First-principles data

rev-vdW-DF2 gives the (010) face of CaPtSi (Pnma) (4.3 Å film) a surface energy of 1.08 J/m2.
PBEsol gives a neutral zirconium vacancy defect (Vac_Zr) (site 2 of 2) in Zr2Ti3NbN6 (Pm) (24-atom cell) a density of states within about 0.4 eV of the Fermi level of 0.358 states/eV per atom.
HSE06 gives a neutral Cd-on-Mg antisite in Mg2Cd2S3Se (Cmmm) (32-atom cell, from the pure elements) (remark: doubtful: it includes the strain energy of another functional's geometry) a defect formation energy of 1.75 eV.
r2SCAN+D3(BJ) predicts that Cd substituting for Nb (site 1 of 2) in NbS3-I (P-1) (1 in 8) has a theoretical widest gap near the Fermi level of 0.372 eV and a theoretical gap between filled and empty levels of 0.000 eV. As measured, undoped NbS3 (P-1) has a band gap of 1.0 eV (photoconduction edge).
MS0 predicts that the (100) face of Cs2CuAuCl6 (I4/mmm) (14.2 Å film) has an ionization energy of 5.81 eV.
PBEsol predicts that an yttrium dopant on a calcium site (Y_Ca) in CaAl3Ge (P1) (1 in 5) has a density of states within about 0.4 eV of the Fermi level of 0.427 states/eV per atom.
HSE06 predicts that a neutral palladium vacancy defect (Vac_Pd) (site 1 of 2) in PtPd3 (I4/mmm) (32-atom cell) has a density of states within about 0.4 eV of the Fermi level of 1.189 states/eV per atom.
HSE06 predicts that the (101) surface of Mn3Co7 (P4/mmm) (7.2 Å film) (remark: not the ground state) has a largest spin moment on one atom of 4.092 μB.
r2SCAN+D3(BJ) predicts that Bi2Sb4SeTe8 (Cm) has a volume of 32.9 Å³/atom.
HSE06+D3 predicts that a two-dimensional structure of Y2GeCl2 (P-3m1) (2 layers) has a mean distance to the nearest neighbour of 2.819 Å, a height between the outermost atoms of 15.72 Å and a mean spacing of the layers of 9.385 Å.
PBEsol gives the (110) surface of La2Se3 (P21/m) (11.3 Å film) a surface energy of 0.63 J/m2.
r2SCAN predicts that the (110) surface of MnFe2Ga (Fm-3m) (4.0 Å film) (remark: not the ground state; doubtful) has a work function of 4.62 eV.